DFT results

## cubic K3Bi
DFT-PBEsol results
VRH Poisson's ratio: 0.277

## Ga2PSb (R3m), -3% biaxial strain in the (0001) plane
DFT-r2SCAN results
volume: 23.3 Å3/atom

## Ge4NH4I, free-standing 2D crystal
DFT-PBEsol results
E_f: 0.27 eV atom⁻¹

## InAlN2 (R3m), at 8 GPa
DFT-PBE results
volume: 12.8 Å3/atom

## M'-type YTaO4, +2% uniaxial strain along [001]
PET-OMAD-S (machine-learned potential) results
volume: 12.2 Å3/atom
experiment: unstrained YTaO4 (P2/c): volume 12.22 Å³/atom (diffraction)

## B2 TiRh
DFT (LDA) results
density of electronic states g(E) within roughly 0.2 eV on either side of the Fermi level: 1.399 states/eV per atom
mean magnitude of the group velocity on the Fermi surface: 3.610 10⁵ m/s

## LaLuTa2O8 (C2, monoclinic), +2% biaxial strain in the (001) plane, other dimensions held
HSE06@PBE results
calculated energy gap: 5.97 eV

## Hf5N5O2 (C2/m), -1.5% uniaxial strain along [010]
DFT-r2SCAN results
density of electronic states g(E) within roughly 0.4 eV on either side of the Fermi level: 0.093 states/eV per atom
uniaxial stress σ (positive in tension): -8.257 GPa

## Cd2SeSO8 (Amm2, orthorhombic), +1.6% biaxial strain in the (001) plane
HSE06@PBE results
calculated energy gap: 3.83 eV

## BaSnF6 (R-3, rhombohedral), +0.75% biaxial strain in the (0001) plane
DFT-PBE results
strain energy: 0.669 meV atom⁻¹
direction-averaged in-plane stress σ_ip (positive for tension): 0.654 GPa

## Ga6Al2P7As (P3m1, trigonal), +1.5% biaxial strain in the (0001) plane
DFT-PBEsol results
volume: 21.0 Å3/atom

## Pd2As (Cmc21, orthorhombic), -1.5% biaxial strain in the (001) plane
SevenNet-0 (machine-learned potential) results
volume: 15.9 Å3/atom
experiment: unstrained Pd2As (Cmc21): volume 14.98 Å³/atom (diffraction)

## In2SeS (P-6m2)
GLLB-SC results
harmonic average of the effective mass of holes over crystal directions: 0.266 m₀

## ZrNCl, free-standing 2D crystal
DFT-PBEsol results
VBM depth below vacuum: 6.45 eV

## Sc2AgSn (F-43m, cubic)
DFT (LDA) results
density of electronic states g(E) within roughly 0.2 eV on either side of the Fermi level: 1.793 states/eV per atom
mean magnitude of the group velocity on the Fermi surface: 1.395 10⁵ m/s

## In3TeSeS (Cm, monoclinic), at 4.5 GPa
PBE+D3(BJ) results
remark: doubtful: the gap is so narrow that the bands may be inverted
effective mass of electrons: 0.10 m₀